GW (G₀W₀@HSE06) run on silver copper indium selenide (AgCuIn2Se4) (I-4, no. 82) finished: theoretical smallest direct gap = 1.11 eV, bandgap calculated with spin–orbit coupling (SOC) = 1.08 eV, theoretical minimum direct band gap with spin-orbit coupling = 1.08 eV [experimental value: AgCuIn2Se4 (alloy, I-42d): band gap 1.09 eV (film, 300 K, optical transmission)]
GW (G₀W₀@r2SCAN) run on pyrite FeS2 (Pa-3) finished: theoretical smallest direct gap = 1.06 eV, quasiparticle weight at the valence band maximum = 0.67, QP renormalization factor Z_CBM = 0.78
G₀W₀@HSE06 run on K2CeP2O8 (I4_1/amd, no. 141), on the r2SCAN structure finished: theoretical smallest direct gap = 4.43 eV [experimental value: K2CeP2O8 (P21/c): band gap 2.46 eV (optical absorption)]
GW (G₀W₀@r2SCAN) run on Ag3Sc(AsO4)2 (C2/m) finished: theoretical smallest direct gap = 3.66 eV, quasiparticle weight at the valence band maximum = 0.76, QP renormalization factor Z_CBM = 0.82, bandgap calculated with spin–orbit coupling (SOC) = 3.40 eV, theoretical minimum direct band gap with spin-orbit coupling = 3.62 eV
GW (G₀W₀@r2SCAN) run on ZnSrPF (P4/nmm, no. 129) finished: theoretical smallest direct gap = 2.11 eV
GW (G₀W₀@r2SCAN) run on La5InS8 (I-4) finished: theoretical smallest direct gap = 2.27 eV, bandgap calculated with spin–orbit coupling (SOC) = 1.83 eV, theoretical minimum direct band gap with spin-orbit coupling = 2.26 eV
r2SCAN+rVV10 run on TlCu2Br8 (P-1) finished: theoretical smallest direct gap = 0.64 eV, bandgap calculated with spin–orbit coupling (SOC) = 0.49 eV
G₀W₀@HSE06 run on Na2Ti3O7 (sodium trititanate) (P2_1/m, no. 11), on the r2SCAN structure finished: theoretical smallest direct gap = 5.60 eV [experimental value: optical gap 3.7 eV (pristine, undoped, UV-vis diffuse reflectance)]
GW (G₀W₀@r2SCAN) run on CdCuAgSiS4 (I-4, no. 82) finished: theoretical smallest direct gap = 2.18 eV, bandgap calculated with spin–orbit coupling (SOC) = 2.16 eV, theoretical minimum direct band gap with spin-orbit coupling = 2.16 eV
GW (G₀W₀@HSE06) run on CuAg2SbS4 (I-42m, no. 121) finished: theoretical smallest direct gap = 0.99 eV
r2SCAN+U run on thallium vanadium oxide (TlV4O10) (P-1, no. 2) finished: theoretical smallest direct gap = 0.57 eV, bandgap calculated with spin–orbit coupling (SOC) = 0.57 eV
GW (G₀W₀@r2SCAN) run on silver cadmium indium sulfide (AgCd2InS4) (I-42m, no. 121) finished: theoretical smallest direct gap = 2.04 eV, bandgap calculated with spin–orbit coupling (SOC) = 2.03 eV, theoretical minimum direct band gap with spin-orbit coupling = 2.03 eV
G₀W₀@r2SCAN, plus r2SCAN's shift by spin-orbit coupling run on CsCu2I3 (Cmcm), on the r2SCAN+rVV10 structure finished: theoretical smallest direct gap = 3.73 eV
G₀W₀@r2SCAN, plus r2SCAN's shift by spin-orbit coupling run on tetragonal BTO, on the r2SCAN structure finished: theoretical smallest direct gap = 3.81 eV [experimental value: smallest direct gap 3.05 eV (298 K, optical absorption)]
G₀W₀@PBE run on Ba3Sr2Ti5O15 (C2/m), on the r2SCAN structure finished: theoretical smallest direct gap = 3.42 eV [experimental value: Ba0.6Sr0.4TiO3 (alloy, Pm-3m): smallest direct gap 3.55 eV (film, optical transmission)]
GW (G₀W₀@r2SCAN) run on RhPSe (P213) finished: theoretical smallest direct gap = 1.93 eV, quasiparticle weight at the valence band maximum = 0.77, QP renormalization factor Z_CBM = 0.76, bandgap calculated with spin–orbit coupling (SOC) = 1.60 eV, theoretical minimum direct band gap with spin-orbit coupling = 1.91 eV
G₀W₀@r2SCAN, plus r2SCAN's shift by spin-orbit coupling run on Sr4V2O21Se6 (Fdd2, no. 43), on the r2SCAN structure finished: theoretical smallest direct gap = 5.08 eV [experimental value: band gap 2.66 eV (powder, UV-vis diffuse reflectance)]
GW (G₀W₀@r2SCAN) run on Mg2Cu3SbO6 (R-3c, no. 167) finished: theoretical smallest direct gap = 2.63 eV, bandgap calculated with spin–orbit coupling (SOC) = 2.63 eV, theoretical minimum direct band gap with spin-orbit coupling = 2.63 eV
DFT-HSE06 run on AuPtSbO6 (C2/c, no. 15) finished: theoretical smallest direct gap = 1.42 eV, bandgap calculated with spin–orbit coupling (SOC) = 1.42 eV, theoretical minimum direct band gap with spin-orbit coupling = 1.43 eV
DFT-r2SCAN run on Ca8P2N3 (C2/m) finished: theoretical smallest direct gap = 0.56 eV
DFT-HSE06 run on Ce2H2BrCl3 (P3m1, no. 156) finished: theoretical smallest direct gap = 4.12 eV
GW (G₀W₀@r2SCAN) run on copper tungsten oxide (Cu2WO4) (P-1, no. 2) finished: theoretical smallest direct gap = 2.19 eV, quasiparticle weight at the valence band maximum = 0.64, QP renormalization factor Z_CBM = 0.74, bandgap calculated with spin–orbit coupling (SOC) = 2.13 eV, theoretical minimum direct band gap with spin-orbit coupling = 2.13 eV [experimental value: Cu2WO4 (P1): band gap 1.97 eV (powder, diffuse reflectance)]
DFT-r2SCAN run on barium gadolinium plutonium oxide (Ba2GdPuO6) (Fm-3m, no. 225) finished: theoretical smallest direct gap = 1.34 eV
GW (G₀W₀@r2SCAN) run on kesterite-type ZnAg2GeSe4 finished: theoretical smallest direct gap = 1.46 eV, bandgap calculated with spin–orbit coupling (SOC) = 1.43 eV, theoretical minimum direct band gap with spin-orbit coupling = 1.43 eV